Formula & Symmetry & Functional & Average volume per atom [A^3/atom] & experiment \\
\hline
Hf4CN3 & Pm-3m & DFT (r2SCAN) & 12 & - \\
MgSnO$_{2}$F$_{2}$ & No. 51 & DFT (r2SCAN) & 12 & - \\
MgMnGe & Pnma & DFT (r2SCAN) & 17 & MgMnGe (P4/nmm): volume = 17.14 Å³/atom (diffraction) \\
ScIn3S6 & P-31c & DFT (r2SCAN) & 32 & - \\
K$_{3}$SrHf$_{2}$W$_{2}$O$_{12}$ & No. 115 & r²SCAN+rVV10 & 13 & - \\
Sn$_{2}$OIF & No. 11 & DFT (r2SCAN) & 23 & - \\
InTe & No. 194 & r²SCAN+rVV10 & 30 & InTe (Fm-3m): volume = 29.22 Å³/atom (diffraction) \\
K$_{2}$ZnI$_{4}$ & No. 4 & r²SCAN+rVV10 & 40 & - \\
Na2SeO3 & P21/c & r²SCAN+rVV10 & 13 & volume = 14.03 Å³/atom (293 K, diffraction) \\
PdAuTlPb & No. 156 & DFT-PBEsol & 23 & - \\
Zr$_{2}$Pd$_{3}$Hg & No. 99 & DFT (r2SCAN) & 18 & - \\
TlGeTaO$_{5}$ & No. 62 & DFT (r2SCAN) & 14 & - \\
KCuHgSiTe$_{4}$ & No. 144 & DFT (r2SCAN) & 32 & - \\
PbMo4Re2Se2S6 & P-1 & DFT (r2SCAN) & 20 & - \\
TbGaH$_{2}$ & No. 63 & DFT (r2SCAN) & 12 & - \\
Be$_{2}$SiO$_{4}$ & No. 148 & DFT (r2SCAN) & 9 & volume = 8.82 Å³/atom (diffraction) \\
CdBeTeSe & R3m & hybrid DFT (HSE06) & 26 & - \\
HfIrSn & No. 216 & DFT (r2SCAN) & 21 & - \\
ScTeSe4 & C2/m & vdW-DF3-opt2 & 26 & - \\
Pb4Zr3TiO12 & Pm & r²SCANh & 14 & - \\
Ag$_{3}$IO$_{6}$ & No. 12 & DFT (r2SCAN) & 14 & - \\
K2IrTaO6 & Fm-3m & DFT (r2SCAN) & 12 & - \\
Zn$_{2}$WO$_{4}$ & No. 15 & r²SCAN+U & 13 & - \\
Sc$_{3}$AsSe$_{3}$ & No. 214 & r²SCAN+rVV10 & 23 & - \\
MoO(SO4) & P-1 & r²SCAN+U & 13 & - \\
Ag$_{3}$SbS$_{4}$ & No. 31 & DFT (r2SCAN) & 24 & - \\
HgCd7S16 & R-3 & r²SCAN+rVV10 & 21 & - \\
Pd$_{3}$Au$_{2}$Cd & No. 12 & DFT (r2SCAN) & 16 & - \\
Ni$_{2}$PtO$_{4}$ & No. 65 & r²SCAN+U & 11 & - \\
Rb$_{2}$Sn$_{4}$TeI$_{8}$ & No. 87 & HSEsol & 41 & - \\
Pt6SbAsTe2 & P-6m2 & r²SCAN+D4 & 19 & - \\
ThTe2O6 & Pbcn & r²SCAN+rVV10 & 14 & - \\